When monoclinic Al2 Ga2 Ge1 O8(001) [C2/m] (22.9-Å-thick slab) is calculated with MS2 (remark: doubtful: it includes the strain energy of another functional's geometry), the surface energy is 1.5 J/m2. When tetragonal ordered Ga₀.₅Al₀.₅N(110) [P4/mmm] (14.5-Å-thick slab) is calculated with PET-MAD-S 1.6 (machine-learned potential), the surface energy is 1.3 J/m2. When trigonal ordered In₀.₅Al₀.₅P(11-20) [P3m1] (4.0-Å-thick slab) is calculated with PBEsol, the surface energy is 0.6 J/m2. When wurtzite InSb(10-10) [P6₃mc] (15.9-Å-thick slab) is calculated with MACE-MPA-0 (machine-learned potential), the surface energy is 0.4 J/m2. When the (100) surface of HfZrC2 [P4/nmm] (6.6 Å film) is calculated with PET-OMAD-S (machine-learned potential), the surface energy is 3.4 J/m2. We ran PBEsol on trigonal Co2 Ge1 Ni1 Si1(11-20) [P3m1] (3.8-Å-thick slab) and found that its surface energy is 1.9 J/m2. When trigonal ordered In₀.₂₅Al₀.₇₅P(11-20) [P3m1] (4.0-Å-thick slab) is calculated with PET-OMAD-S (machine-learned potential), the surface energy is 0.7 J/m2. We ran PET-MAD-S 1.6 (machine-learned potential) on tetragonal Re2 Ta1(110) [I4/mmm] (8.9-Å-thick slab) and found that its surface energy is 2.8 J/m2. We ran PBE on the (001) surface of RuNiGeSi [P21] (13.9 Å film) (remark: doubtful: it includes the strain energy of another functional's geometry) and found that its surface energy is 1.8 J/m2. We ran PBE on rhombohedral ordered Sn₀.₂Ge₀.₈Se₀.₂Te₀.₈(11-20) [R3m] (6.3-Å-thick slab) (remark: doubtful: it includes the strain energy of another functional's geometry) and found that its surface energy is 0.3 J/m2. When monoclinic Co1 Cr1 Si2(100) [P2₁] (9.1-Å-thick slab) is calculated with MACE-MPA-0 (machine-learned potential), the surface energy is 2.4 J/m2. We ran PBE on tetragonal C1 N1 Ti2(110) [P4/mmm] (8.5-Å-thick slab) (remark: doubtful: it includes the strain energy of another functional's geometry) and found that its surface energy is 1.3 J/m2. When the (11-20) surface of MgReN2 [P63/mmc] (4.3 Å film) is calculated with MACE-MPA-0 (machine-learned potential), the surface energy is 1.3 J/m2. When Mo(001) (6.3-Å-thick slab) is calculated with PBE, the surface energy is 3.2 J/m2. As measured, Mo (Im-3m) has a mean surface energy of 3 J/m². When sphalerite-type CdSe(110) (6.6-Å-thick slab) is calculated with PBE+D3(BJ) (remark: doubtful: it includes the strain energy of another functional's geometry), the surface energy is 0.5 J/m2. When the (11-20) surface of InGaNAs [R3m] (3.7 Å film) is calculated with PBE+D3 (remark: doubtful: it includes the strain energy of another functional's geometry), the surface energy is 0.1 J/m2. When trigonal Al3 Pt2(10-10) [P-3m1] (3.6-Å-thick slab) is calculated with PBE (remark: doubtful: it includes the strain energy of another functional's geometry), the surface energy is 1.8 J/m2. When Pt2Mo-type VNi₂(010) (7.0-Å-thick slab) is calculated with MACE-MPA-0 (machine-learned potential), the surface energy is 2.9 J/m2. When Heusler Ru₂TiSn(110) [Fm-3m] (8.8-Å-thick slab) is calculated with WC (remark: doubtful: it includes the strain energy of another functional's geometry), the surface energy is 2.2 J/m2. We ran LDA on cubic Pt1 Si1 Zr1(110) [F-43m] (10.7-Å-thick slab) (remark: doubtful: it includes the strain energy of another functional's geometry) and found that its surface energy is 2.3 J/m2. When hexagonal C1 V1(11-20) [P-6m2] (9.8-Å-thick slab) is calculated with PBEsol, the surface energy is 2.8 J/m2. In the lab, C1 V1 (Fm-3m) shows a mean surface energy of 1.35 J/m². When the (111) surface of Cu2O [Pn-3m] (4.9 Å film) is calculated with PBEsol, the surface energy is 0.9 J/m2. When orthorhombic Ti1 W7(010) [Cmmm] (4.5-Å-thick slab) is calculated with EAM (force field), the surface energy is 2.4 J/m2. When trigonal ordered In₀.₅Ga₀.₅N(11-20) [P3m1] (5.0-Å-thick slab) is calculated with PET-MAD-S 1.6 (machine-learned potential), the surface energy is 1.5 J/m2. We ran vdW-DF on the (110) surface of B2 TiCo [Pm-3m] (8.4 Å film) (remark: doubtful: it includes the strain energy of another functional's geometry) and found that its surface energy is 1.8 J/m2. We ran MACE-MPA-0 (machine-learned potential) on the (100) surface of Sc3AlIn2N6 [C2/m] (14.1 Å film) and found that its surface energy is 1.7 J/m2. When orthorhombic Al2 Ti1(100) [Cmmm] (5.9-Å-thick slab) is calculated with PBE, the surface energy is 1.7 J/m2. We ran SevenNet-l3i5 (machine-learned potential) on hexagonal WC(11-20) (5.8-Å-thick slab) and found that its surface energy is 4.4 J/m2. In experiments on WC (P-6m2), the mean surface energy is 2.8 J/m². We ran SevenNet-0 (machine-learned potential) on the (110) surface of Si2CGe [I-42d] (7.0 Å film) and found that its surface energy is 0.9 J/m2. When monoclinic ordered In₀.₂₅Ga₀.₇₅As(010) [Cm] (4.1-Å-thick slab) is calculated with PET-MAD-S 1.6 (machine-learned potential), the surface energy is 0.5 J/m2. We ran PBEsol on tetragonal As1 In3 P2(100) [I-4m2] (8.4-Å-thick slab) and found that its surface energy is 0.6 J/m2. When monoclinic Al2 Cu2 Pt1(001) [C2/m] (8.9-Å-thick slab) is calculated with PBE, the surface energy is 1.4 J/m2.